First-principles data

wurtzite AlAs(10-10) surface (space group P63mc), 13.8 Å thick layer by LAK -> E_vac − E_VBM 5.6 eV [lab value: AlAs (F-43m): ionisation energy 6 eV]
Sb2SeS2, sheet by PBE+D3 -> E_vac − E_VBM 5.8 eV
orthorhombic tridymite (SiO2) (space group C2221), (110) surface plane, 4.4 Å thick layer by PBEsol+D3(BJ) -> E_vac − E_VBM 8.4 eV [lab value: SiO2 (amorphous): ionisation energy 9.4 eV]
Se1 Zn1(110) surface, 10.1 Å thick layer by DFT-PBE -> E_vac − E_VBM 5.7 eV [lab value: ionisation energy 6.82 eV ((110) face)]
SnPtS4 (space group Imma), (110) surface, 10.2 Å film by DFT-PBE -> E_vac − E_VBM 5.7 eV
CdI2-type MgBr2 (space group P-3m1), ultrathin sheet, 2 layers thick by DFT-HSE06 -> E_vac − E_VBM 8.2 eV
chalcopyrite MgSiAs2(110) surface, 10.5 Å thick layer by DFT-r2SCAN -> E_vac − E_VBM 5.4 eV
ZrO2 (space group P42/nmc), (100) surface, 5.4 Å film by DFT-PBEsol -> E_vac − E_VBM 5.0 eV
Ge1 Si1(10-10) surface (space group P63mc), H-terminated 10.2 Å slab by DFT-PBE -> E_vac − E_VBM 4.4 eV
Hf3 S5 Te1 (space group R3), ultrathin sheet, 1L by PBE+D3(BJ) (remark: doubtful) -> E_vac − E_VBM 5.8 eV
As2Sb2Se3Te3 (space group Cm), sheet, 1 layer by DFT (LDA) (remark: doubtful) -> E_vac − E_VBM 4.6 eV
Al1 In4 P3 Sb2(11-20) surface (space group R3m), 6.4 Å thick layer by DFT-r2SCAN -> E_vac − E_VBM 5.2 eV